DFT results

C4H12N14O2 (space group No. 14) / r²SCAN+rVV10 / volume 8.7 Å³ per atom [experiment: volume = 9.15 Å³/atom (293 K, diffraction)]